Simulation summary

HfZr6N7 (#166), pressurized to 12 GPa | OFR2 | density of states within about 0.4 eV of the Fermi level 0.319 states/eV per atom
Al8N2P4SbAs (#42), +4.5% [001] uniaxial strain | WC | density of states within about 0.4 eV of the Fermi level 0.095 states/eV per atom
Rb3NiO2 (P42/mnm), no spin | MS-B86bl | density of states within about 0.4 eV of the Fermi level 0.941 states/eV per atom
BaCa3Au6Cu2 (R3m) | vdW-DF-cx | density of states within about 0.4 eV of the Fermi level 0.508 states/eV per atom
HfZr2NbTe8 (#10) | HSE06+D3(BJ) | density of states within about 0.4 eV of the Fermi level 0.348 states/eV per atom
CoS (P63/mmc) | PBEsol | density of states within about 0.4 eV of the Fermi level 0.942 states/eV per atom
HfScIr2 (#131), +1.2% [100] uniaxial strain | HSE06 (remark: doubtful: the cells may differ in a second way, such as a distortion that only some of them made, so their differences needn't come from the stated change) | density of states within about 0.4 eV of the Fermi level 0.417 states/eV per atom
Mn5Si3-type Y5Si3, constrained to the Y5Ge3 lattice | r2SCAN | density of states within about 0.4 eV of the Fermi level 0.564 states/eV per atom
HfRhP (#62), +3% (001) biaxial strain | WC (remark: doubtful) | density of states within about 0.4 eV of the Fermi level 0.252 states/eV per atom
CrGa (#221), +1.6% [111] uniaxial strain | WC | density of states within about 0.4 eV of the Fermi level 0.880 states/eV per atom | largest spin moment on one atom 2.761 μB
FePt3Pd12 (P4/mmm), at 2.5 GPa | r2SCAN | density of states within about 0.4 eV of the Fermi level 1.146 states/eV per atom | spin polarisation near the Fermi level -24.21 % | largest spin moment on one atom 3.495 μB
TiCoSi (#62) | MS2 | density of states within about 0.4 eV of the Fermi level 0.702 states/eV per atom
CePd2Zn3 (P6/mmm) | PBEsol+SOC | density of states within about 0.4 eV of the Fermi level 1.685 states/eV per atom | largest spin moment on one atom 0.586 μB | largest orbital moment on one atom, in size 0.442 μB
PdPt6Ni5 (#71) | PBEsol | density of states within about 0.4 eV of the Fermi level 1.450 states/eV per atom | spin polarisation near the Fermi level -35.71 % | largest spin moment on one atom 0.783 μB
NbTe2 (#187) | rVV10 | density of states within about 0.4 eV of the Fermi level 0.814 states/eV per atom
Ta2Mn3Au (#194) | HSE06 | density of states within about 0.4 eV of the Fermi level 0.538 states/eV per atom
TaW2Mo8 (#12) | HSE06 | density of states within about 0.4 eV of the Fermi level 0.388 states/eV per atom
Na2Fe2OSe2 (#139), ↑↓↑↓ spin order | GAM | density of states within about 0.4 eV of the Fermi level 0.396 states/eV per atom | largest spin moment on one atom 3.436 μB | energy relative to the parallel start -5.809 meV per Fe atom; vs measured: Na2Fe2OSe2 (I4/mmm): ordered moment = 3 μB (powder, for Fe, 57Fe Mössbauer hyperfine field extrapolated to 0 K)
CrMoP2 (#187), P-6m2 ordering, 6% unlike pairs | vdW-DF-cx | density of states within about 0.4 eV of the Fermi level 0.546 states/eV per atom
CrPt2Zn (P4/mmm) | LDA | density of states within about 0.4 eV of the Fermi level 0.723 states/eV per atom | largest spin moment on one atom 2.284 μB
Fe2Ga2O5 (#164), collinear AFM, moments changing sign from one (11-20) plane to the next | LDA | density of states within about 0.4 eV of the Fermi level 0.655 states/eV per atom | largest spin moment on one atom 3.519 μB
W2CrTe4Se2 (#156), ferromagnetic configuration | rev-vdW-DF2 | density of states within about 0.4 eV of the Fermi level 0.428 states/eV per atom | spin polarisation near the Fermi level 28.37 % | largest spin moment on one atom 2.352 μB
Hf3Co2Zr2Si5 (#25) | r2SCAN | density of states within about 0.4 eV of the Fermi level 0.619 states/eV per atom
ordered Cu2Sn0.5Ge0.5Te3 (#8), +1% [010] uniaxial strain | HSE06 | density of states within about 0.4 eV of the Fermi level 0.074 states/eV per atom
Ti2TaMo5 (P42/mmc) | N12 | density of states within about 0.4 eV of the Fermi level 1.067 states/eV per atom
HfTiV2Ge2 (Cmmm) | LDA | density of states within about 0.4 eV of the Fermi level 0.657 states/eV per atom
In3Ga3PSb5 (#25), -2.4% (001) biaxial strain | LDA | density of states within about 0.4 eV of the Fermi level 0.392 states/eV per atom
MnIrPt6 (#139) | HSE06 | density of states within about 0.4 eV of the Fermi level 0.781 states/eV per atom | largest spin moment on one atom 4.451 μB
Ba5Sr3Ca2Zn2 (I4mm), I4mm order with 29% unlike pairs | HSE06 | density of states within about 0.4 eV of the Fermi level 1.046 states/eV per atom
SrMoFeP2 (I-4m2), spins up-up-down | r2SCAN | density of states within about 0.4 eV of the Fermi level 0.460 states/eV per atom | spin polarisation near the Fermi level -4.49 % | largest spin moment on one atom 2.467 μB
CdGeAs2 (#38) | HSE06 | density of states within about 0.4 eV of the Fermi level 0.190 states/eV per atom
ZrPd2Si3 (#139) | PBEsol | density of states within about 0.4 eV of the Fermi level 0.346 states/eV per atom